Benchmark for Y3CoGaS7 (P63)

Lattice constant c. Calculations give 6.066 Å with PBEsol. Measurements give 6.083 Å (powder XRD).

Lattice constant a. Calculations give 9.38 Å with PBEsol. Experiment gives 9.547 Å (powder XRD).